Q: What does vdW-DF2 give for alpha-ferric oxide in #167?
A: The volume is 11 Å³ per atom.
Experimentally, it has a volume of 10.04 Å³/atom (diffraction).

Task: estimate the PBE+D3 result for strontium hexaboride (SrB6) in #221.
Answer: volume 10 Å³ per atom

Q: What does r2SCAN meta-GGA give for Heusler Pd2MnSn?
A: The volume is 16 Å³ per atom.
In the lab, Pd2MnSn (Fm-3m) shows a volume of 16.25 Å³/atom (diffraction).

Q: What does GGA-PBEsol give for orthorhombic lithium gallium selenide?
A: The volume is 23 Å³ per atom.
As measured, LiGaSe2 (Pna21) has a volume of 22.98 Å³/atom (diffraction).

Q: What does r2SCAN0 give for santarosaite (copper metaborate)?
A: The volume is 9 Å³ per atom.
As measured, it has a volume of 8.90 Å³/atom (diffraction).

Task: estimate the r2SCAN meta-GGA result for molybdenum pentafluoride (MoF5) in #12.
Answer: volume 15 Å³ per atom
Experiment gives it a volume of 14.65 Å³/atom (diffraction).

Task: estimate the optB86b-vdW result for lanthanum oxysulfate (La2O2(SO4)) in #15.
Answer: volume 14 Å³ per atom

Q: What does r2SCANh give for zinc-blende ZnSe in F-43m?
A: The volume is 23 Å³ per atom.
When it is measured, the volume is 22.76 Å³/atom (diffraction).